Computed values

* MgZn2O3 in P3m1, +1.2% uniaxial strain along [11-20]: optB88-vdW calculated band-gap energy 1.2 eV [expt.: MgZn2O3 (alloy, P63mc): band gap = 3.99 eV (film, optical transmission)]
* CoAgCu6 in No. 25: hybrid DFT (HSE06) DOS near EF (about ±0.4 eV) 0.284 states/eV per atom, maximum spin magnetic moment on a single atom 2.039 μ_B